DFT results

tetragonal Ga₄AlSb₅ (No. 82) | PET-OMAD-S (machine-learned potential) | elastic stiffness coefficient c44: 35.68 GPa | Poisson's ratio (Voigt–Reuss–Hill average): 0.266 | Vickers hardness (empirical model): 4.076 GPa | polycrystalline longitudinal elastic wave velocity vl: 3.993 km s⁻¹ | transverse acoustic velocity vT in polycrystalline form: 2.256 km s⁻¹ | Debye temperature from elastic constants: 244.2 K
PdPt3Ag2S6 (C2/m) | r²SCAN+SOC | ΔEf: -0.41 eV/atom
orthorhombic Fe₆Ni₃SiGe₂ (No. 44) | DFT (PBEsol) | magnetization M: 1.17 Bohr magnetons per atom
cubic Rh₇Sn (No. 225) | LAK | ΔEf: -0.13 eV/atom
tetragonal Sr₂Co₂GaGe (No. 99), fixed Sr₂Ir₂GaGe cell | DFT (PBEsol) | lowest optical phonon frequency at Γ (imaginary shown as negative): 80.41 cm⁻¹
cubic ScZnIn (No. 216) | optB88-vdW | D(E) averaged from about 0.2 eV below to about 0.2 eV above EF: 0.229 states/eV per atom | average vF: 3.562 10⁵ m/s
orthorhombic AuCu (No. 59) | hybrid DFT (HSE06) (remark: doubtful: it relaxed to a cell whose proportions differ from the given one's by over 8%) | volume: 15.0 Å³ per atom; vs expt.: AuCu (P4/mmm): volume 14.39 Å³/atom (diffraction)
hexagonal Pd2Ge (P-62m) | vdW-DF-cx | theoretical energy gap: 0.00 eV
monoclinic K₂PbSTe (No. 11) | DFT (r2SCAN) | ΔEf: -1.02 eV/atom
HfOSe (P4/nmm) | DFT (r2SCAN) | lowest optical phonon frequency at Γ (imaginary shown as negative): 114.5 cm⁻¹ | average κL at 300 K: 8.278 W/m·K | lattice thermal conductivity perpendicular to the c axis at 300 K: 10.53 W/m·K | lattice thermal conductivity in the c direction at 300 K: 3.765 W/m·K | Tr(κL)/3 at 300 K with zero isotopic mass variance: 8.474 W/m·K
NbRh2Al3 (P4/mmm) | hybrid DFT (HSE06) | D(E) averaged from about 0.4 eV below to about 0.4 eV above EF: 0.281 states/eV per atom
rhombohedral Al₈Sb₅As₃ (No. 146) | PET-OMAD-S+D3(BJ) (machine-learned potential) | G_Hill: 24.90 GPa | Hill-averaged Young's modulus: 65.30 GPa | maximum phonon frequency at Γ (simulation cell): 332.5 cm⁻¹ | energy of mixing ΔE_mix (reference states: AlAs and AlSb, both in space group Pa3̄): 19.73 meV per atom | Poisson's ratio (Voigt–Reuss–Hill average): 0.311 | Vickers hardness (empirical model): 3.761 GPa
ZrAuAl (F-43m) | DFT (PBEsol) | hole conductivity effective mass (directional harmonic mean): 0.245 m0 | G_Hill: 57.66 GPa | Hill-averaged Young's modulus: 150.5 GPa | elastic stiffness coefficient c11: 192.0 GPa | elastic stiffness coefficient c12: 97.02 GPa
orthorhombic BaGa₂SeSTe₂ (No. 40) | r²SCAN+D3(BJ)-ATM | electron effective mass m*: 0.38 m0
Sc2ZrGaC (P4/mmm) | DFT (r2SCAN) (remark: without LO-TO splitting) | highest phonon wavenumber at q = 0 (without LO–TO splitting): 584 cm⁻¹
Pd2Ga2Al (P-3m1) | rSCAN | D(E) averaged from about 0.2 eV below to about 0.2 eV above EF: 0.224 states/eV per atom
trigonal HfWS₂Te₂ (No. 156) | TM (remark: doubtful: it includes the strain energy of another functional's geometry) | ΔEf: -0.71 eV/atom
cubic YbNi₄Cd (No. 216), -3% isotropic strain within the (111) plane | r²SCAN+SOC | D(E) averaged from about 0.2 eV below to about 0.2 eV above EF: 2.745 states/eV per atom | elastic strain energy: 23.07 meV per atom | average in-plane normal stress (+ tensile, − compressive): -9.418 GPa
orthorhombic K₃VO₄ (No. 44) | HISS | electron effective mass m*: 0.71 m0
tetragonal K₂SrSnTe₄ (No. 121), -0.75% [100] uniaxial strain | hybrid DFT (HSE06) | theoretical energy gap: 1.72 eV
tetragonal HfAl₂Mn₃ (No. 123), under +5.4% shear between [100] and [001] | MACE-MPA-0 (machine-learned potential) | lowest optical phonon frequency at Γ (imaginary shown as negative): 105.8 cm⁻¹
tetragonal ZnAg₃Zr₄Bi₄ (No. 107) | DFT (r2SCAN) | theoretical energy gap: 0.00 eV
V4Mo3 (R-3m) | MACE-MPA-0 (machine-learned potential) | elastic stiffness coefficient c44: 101.2 GPa | Poisson's ratio (Voigt–Reuss–Hill average): 0.382 | polycrystalline longitudinal elastic wave velocity vl: 6.523 km s⁻¹ | transverse acoustic velocity vT in polycrystalline form: 2.851 km s⁻¹ | Debye temperature from elastic constants: 393.5 K
ScTaIr2 (Cmmm) | mBEEF | volume: 15.9 Å³ per atom
rhombohedral CdBe₂Zn₂Se₅ (No. 160) | DFT (r2SCAN) | lowest optical phonon frequency at Γ (imaginary shown as negative): 34.21 cm⁻¹
L12 Pt₃Sn (No. 221), +1% isotropic strain within the (111) plane | SCAN | D(E) averaged from about 0.2 eV below to about 0.2 eV above EF: 0.298 states/eV per atom | average vF: 3.392 10⁵ m/s | elastic strain energy: 2.780 meV per atom | average in-plane normal stress (+ tensile, − compressive): 2.740 GPa
Sr2CuAg (P4/mmm) | DFT (r2SCAN) | in-plane ρ0 × λ (⊥ c): 11.37 10⁻¹⁶ Ω m² | ρλ figure of merit for c-axis transport: 11.98 10⁻¹⁶ Ω m²
tetragonal LaIrSiN (No. 129) | MACE-MPA-0 (machine-learned potential) | volume: 16.7 Å³ per atom
Ba2SrCaS4 (Cmmm) | DFT (PBEsol) | volume: 28.4 Å³ per atom
tetragonal SrCa₃Zn₂ (No. 99) | PBEsol+U | D(E) averaged from about 0.2 eV below to about 0.2 eV above EF: 0.778 states/eV per atom
tetragonal ScAlN₂ (No. 141), -0.75% isotropic strain within the (001) plane | optPBE-vdW | volume: 10.1 Å³ per atom
BaMnRhP2 (I-4m2) | r²SCAN+rVV10 | volume: 18.9 Å³ per atom